According to PET-MAD-S 1.6 (machine-learned potential), Ti3MoC4 (space group R-3m, #166) has a lowest zone-center optical phonon frequency (negative if imaginary) of 88.47 cm-1.

According to r²SCAN, wurtzite-stannite Cu2CdGeS4 (space group Pmn21) has a cell volume per atom of 19.8 Å3/atom. Experiment gives it a volume of 19.85 Å³/atom (diffraction).

At the rev-vdW-DF2 level, SiSSe (space group P21/c) (-2% uniaxial strain along [001]) shows an onset energy of strong light absorption (abs. coeff. 10/μm) of 3.229 eV, a reflectance at 589 nm of 21.78 %, an optical constant n at 589 nm of 2.750, an optical extinction coefficient at a wavelength of 589 nm of 0.000, an optical constant n at 193 nm of 2.346 and an optical extinction coefficient at a wavelength of 193 nm of 1.816.

At the GGA-PBEsol level, Ru3Ga (space group Pm-3m, #221) (remark: without LO-TO splitting) shows a highest Γ-point phonon frequency of 226 cm-1.